DFT results

At the PBE level, GaBAs2 in P3m1 shows a unit-cell edge length a of 3.718 Å and a c-axis lattice parameter of 12.52 Å.
At the PBE level, an As_Si center (site 2 of 3) in Pt₄GeSi₃ in Pm, no. 6 (1 out of 12) shows a unit-cell edge length a of 5.728 Å, a b-axis length of 3.680 Å, a c-axis lattice parameter of 6.051 Å, a mean dopant-site bond length (CN = 8) of 2.711 Å and a relative change in volume per atom of 1.121 %.
At the r2SCAN level, BaCdPF in P4/nmm, no. 129 shows a unit-cell edge length a of 4.347 Å, a c-axis lattice parameter of 9.527 Å, a theoretical density of 5.529 g/cm^3, a mean distance to the closest neighbouring atom of 2.675 Å and a shortest interatomic distance of 2.644 Å. When it is measured, a = 4.33 Å (powder).
According to PBEsol, O substituting for N (site 4 of 5) in Ga3Al2N5 in Cm (10% O) has a unit-cell edge length a of 10.49 Å, a b-axis length of 3.156 Å, a c-axis lattice parameter of 7.758 Å, a mean dopant-site bond length (CN = 4) of 2.002 Å and a relative change in volume per atom of 1.406 %.
At the PBE level, HfZrSi₂O₈ in C222, no. 21 shows a unit-cell edge length a of 5.307 Å, a b-axis length of 9.904 Å, a c-axis lattice parameter of 5.307 Å, a theoretical density of 5.404 g/cm^3, a mean distance to the closest neighbouring atom of 1.844 Å and an average distance between Si and its 6 nearest neighbours of 1.850 Å.
At the r2SCAN level, Pd substituting for Li in ferroelectric LiTaO3 in R3c (1 in 8) shows a unit-cell edge length a of 5.186 Å, a c-axis lattice parameter of 13.88 Å, a mean dopant-site bond length (CN = 6) of 2.340 Å and a relative change in volume per atom of 2.331 %.
According to PBEsol, SnSi2Ge3 in P3m1 has a unit-cell edge length a of 4.066 Å and a c-axis lattice parameter of 9.952 Å.
At the PBE level, a Ca_Pr center in cubic Laves phase Mg₂Pr (12.5% Ca-doped) shows a unit-cell edge length a of 8.745 Å, a mean dopant-site bond length (CN = 16) of 3.687 Å and a relative change in volume per atom of 0.406 %.
At the PBE level, a (001)-oriented film of Au₄Ag (parent-cubic {110} orientation, with a thickness of about 7 Å) shows a unit-cell edge length a of 2.911 Å, a b-axis length of 4.176 Å and a thickness t measured between outermost atomic centres of 5.670 Å.
According to PBEsol, cubic gallium phosphide has a unit-cell edge length a of 5.436 Å, a theoretical density of 4.163 g/cm^3, a mean distance to the closest neighbouring atom of 2.354 Å and a shortest interatomic distance of 2.354 Å. As measured, it has a = 5.451 Å (zincblende, 300 K) and a density of 4.13 g/cm³ (theoretical density).
At the PBEsol level, a Zn_Al center (site 2 of 4) in Ag₂CuAl₉ in P4/mmm, no. 123 (1 out of 36) shows a unit-cell edge length a of 3.972 Å, a c-axis lattice parameter of 12.04 Å, a mean dopant-site bond length (CN = 12) of 2.823 Å and a relative change in volume per atom of -0.314 %.
At the r2SCAN level, a Pd_Pt center in NaPt₃B in P6/mmm, no. 191 (1 out of 18) shows a unit-cell edge length a of 5.559 Å, a c-axis lattice parameter of 5.521 Å, a mean dopant-site bond length (CN = 2) of 2.180 Å and a relative change in volume per atom of -0.001 %.
At the PBEsol level, Ga substituting for Zn (site 2 of 3) in MgZn3O4 in P3m1 (under -2% of biaxial strain in the (0001) plane, 1 in 12) shows a unit-cell edge length a of 3.186 Å, a c-axis lattice parameter of 10.63 Å, a mean dopant-site bond length (CN = 4) of 1.887 Å and a relative change in volume per atom of 0.566 %.
According to PBEsol, Ge substituting for Si in Cu2HgSiSe4 in I-4 (1 in 4) has a unit-cell edge length a of 5.642 Å, a c-axis lattice parameter of 11.31 Å, a mean dopant-site bond length (CN = 4) of 2.427 Å and a relative change in volume per atom of 0.869 %.
At the PBE+D3(BJ) level, a S_Cl center in bismuth tellurochloride in P6₃mc, no. 186 (1 out of 8) shows a unit-cell edge length a of 4.229 Å, a c-axis lattice parameter of 12.38 Å, a mean dopant-site bond length (CN = 3) of 2.814 Å and a relative change in volume per atom of -1.320 %.
According to PBEsol, an O_N center (site 4 of 6) in Y₃ScIn₄Al₄N₁₂ in P3m1, no. 156 (1 out of 12) has a unit-cell edge length a of 6.372 Å, a c-axis lattice parameter of 7.821 Å, a mean dopant-site bond length (CN = 6) of 2.338 Å and a relative change in volume per atom of -0.281 %.
According to r2SCAN, a F_O center (next to 3 Cd and 1 Zn) in CdZnO₂ in R3m, no. 160 (1 out of 14) has a unit-cell edge length a of 3.373 Å, a c-axis lattice parameter of 17.24 Å, a mean dopant-site bond length (CN = 4) of 2.259 Å and a relative change in volume per atom of 0.856 %.
According to PBEsol, a Se_As center in LaAsTe in Pnma, no. 62 (12.5% Se-doped) has a unit-cell edge length a of 7.773 Å, a b-axis length of 4.179 Å, a c-axis lattice parameter of 10.21 Å, a mean dopant-site bond length (CN = 2) of 2.692 Å and a relative change in volume per atom of 0.590 %.
At the r2SCAN level, a Pt_Pd center in C11b HfPd₂ (1 out of 18) shows a unit-cell edge length a of 3.400 Å, a c-axis lattice parameter of 8.721 Å, a mean dopant-site bond length (CN = 10) of 2.832 Å and a relative change in volume per atom of 0.125 %.
At the PBE level, P substituting for S in CdZnSSe in R3m (14.3% P) shows a unit-cell edge length a of 4.063 Å, a c-axis lattice parameter of 20.67 Å, a mean dopant-site bond length (CN = 4) of 2.386 Å and a relative change in volume per atom of -0.419 %.
At the PBEsol level, a Pb_Hf center in hexagonal hafnium diboride (25% Pb-doped) shows a unit-cell edge length a of 3.123 Å, a c-axis lattice parameter of 3.725 Å, a mean dopant-site bond length (CN = 12) of 2.617 Å and a relative change in volume per atom of 7.323 %.
According to r2SCAN, a C_N center (next to 5 Hf and 1 Ti) in HfTiN₂ in P4/nmm, no. 129 (6.25% C-doped) has a unit-cell edge length a of 3.120 Å, a c-axis lattice parameter of 8.807 Å, a mean dopant-site bond length (CN = 6) of 2.212 Å and a relative change in volume per atom of 0.468 %.
According to PBE+D3(BJ), CdI2-type tin diselenide has a unit-cell edge length a of 3.835 Å, a c-axis lattice parameter of 5.999 Å, a theoretical density of 6.012 g/cm^3, a mean distance to the closest neighbouring atom of 2.727 Å and a mean interlayer spacing ⟨d⟩ of 5.999 Å. Experimentally, it has a = 3.811, c = 6.137 Å (powder X-ray diffraction) and a density of 6.01 g/cm³ (trigonal).
At the PBE level, BaPbHf₂O₆ in I-42m, no. 121 shows a unit-cell edge length a of 5.873 Å, a c-axis lattice parameter of 8.384 Å, a theoretical density of 9.159 g/cm^3, a mean distance to the closest neighbouring atom of 2.228 Å and an average distance between Hf and its 6 nearest neighbours of 2.097 Å.